Computed values

Within r²SCAN+rVV10, AlPO4 (I4/m) is found to have a volume of 19.0 Å³/atom. Experimentally, AlPO4 (P3121) has a volume of 12.86 Å³/atom (diffraction).
Within r2SCAN meta-GGA, hexagonal MnB₃ (No. 187) is found to have a volume of 7.3 Å³/atom.